- vanadium pentoxide (V2O5) (P2_1/c, No. 14): HSE06+D3(BJ) (remark: doubtful: it includes the strain energy of another functional's geometry) formation enthalpy -2.22 eV/atom; vs experiment: V2O5 (Pmmn): formation enthalpy -1551 kJ/mol (powder, 298 K, standard enthalpy quoted from the CRC Handbook)
- MnPd4Zn3 (Pmmm, No. 47): r²SCAN formation enthalpy -0.57 eV/atom
- Sb4S2SeTe3 (Cm, No. 8), sheet, 1L nanosheet: vdW-DF-C09 (remark: doubtful: it includes the strain energy of another functional's geometry) formation enthalpy -0.12 eV/atom
- ordered Cd0.625Hg0.375O (P1, No. 1): N12 (remark: doubtful: it includes the strain energy of another functional's geometry) formation enthalpy -0.69 eV/atom
- Li2MgNi3H9 (P-3m1): GGA-PBEsol formation enthalpy -0.32 eV/atom
- RuTlF6 (R-3m): optPBE-vdW (remark: doubtful: it includes the strain energy of another functional's geometry) formation enthalpy -1.99 eV/atom
- DyAgPb (P6_3mc, No. 186): PET-OMat-S (machine-learned potential) formation enthalpy -0.41 eV/atom
- Cs2HfBr4ClI (I4mm, No. 107): GGA-PBEsol formation enthalpy -1.81 eV/atom